DFT results

PET-OMat-S+D3(BJ) (machine-learned potential) run on Sr2GaVO6 in Fm-3m finished: incompressibility = 166 GPa
PET-OMat-S (machine-learned potential) run on wurtzite BeTe, -1.5% biaxial strain in the (0001) plane finished: strain-induced change in total energy = 4.544 meV atom⁻¹, mean in-plane stress (negative in compression) = -2.221 GPa
LDA run on Sn2Ge3Si7 in Cm finished: DOS near EF (about ±0.4 eV) = 0.169 states/eV per atom
PBEsol run on La3CoAl2O9 in P4/mmm finished: average volume per atom = 10.7 Å^3/atom
PBE+U run on Mn4HgGaO7 in P63/mmc finished: average volume per atom = 13.7 Å^3/atom
LDA run on Mn2GaAl2Ge in P4mm, -0.8% biaxial strain in the (001) plane finished: magnetization M = 0.67 μ_B/atom
PBE run on NbSnSe4, sheet, on the lattice of NbSnS4 finished: workfunction = 5.15 eV
PBE+D3(BJ) run on ZrCl4 in P2/c, +1.5% biaxial strain in the (010) plane, other dimensions held finished: lowest zone-center optical phonon frequency (negative if imaginary) = 38.17 cm^-1, average high-frequency dielectric constant = 3.275, polarization-averaged long-wavelength refractive index = 1.810
PET-MAD-S 1.6 (machine-learned potential) run on rock-salt LaSe finished: average volume per atom = 28.4 Å^3/atom [experimental value: volume = 27.82 Å³/atom (diffraction)]
PBE run on Cu4SiCO6 in C2 finished: calculated min. direct gap = 1.494 eV
revPBE run on bixbyite In2O3 finished: E_f = -1.43 eV per atom [experimental value: formation enthalpy = -221.3 kcal/mol (298 K)]
PBEsol run on CdZn2O3 in Imm2, -0.75% biaxial strain in the (001) plane finished: lowest zone-center optical phonon frequency (negative if imaginary) = 72.76 cm^-1